Computed values

Task: estimate the PBEsol result for the (11-20) rhombohedral CdSnO3 surface (slab thickness = 11.0 Å).
Answer: CBM depth below vacuum 5.78 eV

Task: estimate the PBE result for the (010) surface of NaLiS2 in C2/m (6.9 Å film).
Answer: calculated band gap 0.94 eV

Task: estimate the LDA result for hexagonal close-packed Mg.
Answer: mean atomic volume 21.6 Å³/atom
In experiments on it, the volume is 23.79 Å³/atom (diffraction).

Q: What does WC give for the (1 1 0) CsCl-type ScCd surface (slab thickness = 7.4 Å) (remark: doubtful: it includes the strain energy of another functional's geometry)?
A: The specific surface energy is 1.27 J m⁻².